DFT-PBE run on Ta4N (Pm-3m) finished: density of electronic states g(E) within roughly 0.2 eV on either side of the Fermi level = 0.684 states/eV per atom
DFT (r2SCAN) run on WSe₃ (Imma) finished: density of electronic states g(E) within roughly 0.2 eV on either side of the Fermi level = 0.514 states/eV per atom
DFT-PBE run on HfZr₂Ni₃Al₃ (Amm2), (001) plane strained biaxially by +1.5% finished: density of electronic states g(E) within roughly 0.2 eV on either side of the Fermi level = 0.527 states/eV per atom, E(ε) − E(0) = 4.625 meV per atom, average in-plane stress (σ_xx + σ_yy)/2 (tensile > 0) = 3.128 GPa
SCAN run on VTiSi₂ (P2₁/m) finished: density of electronic states g(E) within roughly 0.2 eV on either side of the Fermi level = 0.618 states/eV per atom
SCAN run on HfZr₂TiN₄ (Pmm2), (001) plane strained biaxially by +1% finished: density of electronic states g(E) within roughly 0.2 eV on either side of the Fermi level = 0.290 states/eV per atom
DFT (LDA) run on MgNbOs2C4 (P4mm) finished: density of electronic states g(E) within roughly 0.2 eV on either side of the Fermi level = 0.311 states/eV per atom
DFT (r2SCAN) run on body-centered tetragonal Sn (I4/mmm), -3.6% [100] uniaxial strain finished: density of electronic states g(E) within roughly 0.2 eV on either side of the Fermi level = 0.521 states/eV per atom, ⟨v_F⟩ = 15.72 10⁵ m/s, σ_uniaxial (tensile > 0) = -1.144 GPa
SCAN run on ZrRu₃C (Pm3̄m) finished: density of electronic states g(E) within roughly 0.2 eV on either side of the Fermi level = 0.269 states/eV per atom
DFT (LDA) run on L12 LaSn₃ (Pm3̄m) (remark: doubtful) finished: density of electronic states g(E) within roughly 0.2 eV on either side of the Fermi level = 0.601 states/eV per atom
DFT-PBE run on monoclinic TiO (C2/m) finished: density of electronic states g(E) within roughly 0.2 eV on either side of the Fermi level = 0.359 states/eV per atom
DFT (r2SCAN) run on PbPt₂O₃ (Cmmm), lattice fixed to that of PbPd₂O₃ finished: density of electronic states g(E) within roughly 0.2 eV on either side of the Fermi level = 0.314 states/eV per atom
r²SCAN+D3(BJ) run on BaSrSi₄ (P2/m) finished: density of electronic states g(E) within roughly 0.2 eV on either side of the Fermi level = 0.233 states/eV per atom
DFT-PBEsol run on Fe₂Ni₂N (P4/mmm), (001) plane strained biaxially by +1.2% finished: density of electronic states g(E) within roughly 0.2 eV on either side of the Fermi level = 0.917 states/eV per atom, spin polarization ratio near the Fermi energy = -64.52 %, maximum spin magnetic moment on a single atom = 3.077 Bohr magnetons
optB88-vdW run on SnPb₃C₂Ge₂ (P3m1) finished: density of electronic states g(E) within roughly 0.2 eV on either side of the Fermi level = 0.361 states/eV per atom
rSCAN run on ZrTi₃Si₄ (Pm), shear strain of +1.5% between the [001] and [010] directions finished: density of electronic states g(E) within roughly 0.2 eV on either side of the Fermi level = 0.285 states/eV per atom
revTPSS run on Pd (Fm3̄m), at a pressure of 4.5 GPa finished: density of electronic states g(E) within roughly 0.2 eV on either side of the Fermi level = 2.037 states/eV per atom, ⟨v_F⟩ = 3.072 10⁵ m/s
DFT (LDA) run on TlTiOSe (Pmm2) finished: density of electronic states g(E) within roughly 0.2 eV on either side of the Fermi level = 0.635 states/eV per atom, ⟨v_F⟩ = 2.960 10⁵ m/s, maximum spin magnetic moment on a single atom = 0.001 Bohr magnetons
DFT-PBEsol run on simple cubic Sb, at a pressure of 3 GPa finished: density of electronic states g(E) within roughly 0.2 eV on either side of the Fermi level = 0.473 states/eV per atom, ⟨v_F⟩ = 16.08 10⁵ m/s
DFT-PBE run on ReSSe (P6̄m2) finished: density of electronic states g(E) within roughly 0.2 eV on either side of the Fermi level = 0.818 states/eV per atom
DFT-PBE run on AgInTe₂ (R3m), (112̄0) plane strained biaxially by +1.6% finished: density of electronic states g(E) within roughly 0.2 eV on either side of the Fermi level = 0.211 states/eV per atom, ⟨v_F⟩ = 3.196 10⁵ m/s, E(ε) − E(0) = 2.399 meV per atom, average in-plane stress (σ_xx + σ_yy)/2 (tensile > 0) = 0.722 GPa
DFT-PBE run on Li₃ZnSn (R3m), +3.6% strain along the [0001] axis, no transverse cell relaxation finished: density of electronic states g(E) within roughly 0.2 eV on either side of the Fermi level = 0.217 states/eV per atom, E(ε) − E(0) = 5.181 meV per atom, σ_uniaxial (tensile > 0) = 2.571 GPa
DFT (r2SCAN) run on Ti₂Mo₂CN (I4̄m2), (100) plane strained biaxially by +1.2% finished: density of electronic states g(E) within roughly 0.2 eV on either side of the Fermi level = 0.775 states/eV per atom, E(ε) − E(0) = 3.859 meV per atom, average in-plane stress (σ_xx + σ_yy)/2 (tensile > 0) = 4.146 GPa
DFT (LDA) run on Heusler VCo₂Al finished: density of electronic states g(E) within roughly 0.2 eV on either side of the Fermi level = 0.911 states/eV per atom, ⟨v_F⟩ = 1.934 10⁵ m/s, spin polarization ratio near the Fermi energy = 29.46 %, maximum spin magnetic moment on a single atom = 0.741 Bohr magnetons [lab value: ordered moment = 0.92 μB (for Co)]
rSCAN run on SnSi₃ (P3m1), lattice fixed to that of GeSi₃ finished: density of electronic states g(E) within roughly 0.2 eV on either side of the Fermi level = 0.081 states/eV per atom